First-principles data

B1 hafnium nitride by RPBE → N(E) within ~0.4 eV of EF 0.292 states/eV per atom
Bi5SbTe9 (Cm), atomically thin sheet, thickness 1 layer by PBE0@PBE → calculated direct band gap 2.220 eV
ordered CdS0.2Se0.8 (100) surface (Imm2), 6.5 Å thin film by DFT-r2SCAN → specific surface energy 0.4 J/m^2
SrCaSn (Pnma) by PET-OMat-S (machine-learned potential) → V/N 35 Å3/atom [lab value: volume = 35.12 Å³/atom (diffraction)]